Simulation summary

Ti5V2Ag21 (P-3m1) by GGA-PBE => largest spin moment on one atom 2.650 μB
neodymium oxide chloride (Cmme, orthorhombic), uniaxial strain ∥ [100]: -2% by GGA-PBE => largest spin moment on one atom 2.826 μB, energy relative to the unstrained cell 2.860 meV/atom, uniaxial stress, positive in tension -2.380 GPa
GdPtSb (F-43m) by PBE0 => largest spin moment on one atom 6.895 μB
Mn2PBr (Cm, monoclinic), +2% strain along [100], no Poisson relaxation by HSEsol => largest spin moment on one atom 4.188 μB
Mn2AsCl (P4mm), +2.4% biaxial strain in the (001) plane, other dimensions held by rev-vdW-DF2 => largest spin moment on one atom 3.590 μB, energy relative to the unstrained cell 3.097 meV/atom, mean in-plane stress, positive in tension 1.254 GPa
MnIr (P4/mmm, tetragonal), +3% strain along [110], no Poisson relaxation by LDA (remark: doubtful) => largest spin moment on one atom 0.914 μB, energy relative to the unstrained cell 17.49 meV/atom
MnNa6O4 (P63mc, hexagonal) by GGA-PBEsol => largest spin moment on one atom 3.584 μB
Fe2Sr3TeO9 (P-3m1, trigonal) by PBE+U => largest spin moment on one atom 4.190 μB
VTi2HfO8 (Cm, monoclinic), biaxial ε_∥ = -1.5%, (001) plane by GGA-PBE => largest spin moment on one atom 0.918 μB, energy relative to the unstrained cell 5.666 meV/atom, mean in-plane stress, positive in tension -4.566 GPa
Y166 (P6/mmm, hexagonal) by GGA-PBEsol => largest spin moment on one atom 2.224 μB; vs expt.: ordered moment = 2.25 μB (for Mn, 2 K, neutron diffraction)
Ga2Ag2Ce (I4/mmm, tetragonal), cell parameters taken from CeIr2Ga2 by GGA-PBEsol => largest spin moment on one atom 0.341 μB
Ta2Mn2Cd2O9 (P-3c1, trigonal) by r²SCAN => largest spin moment on one atom 4.550 μB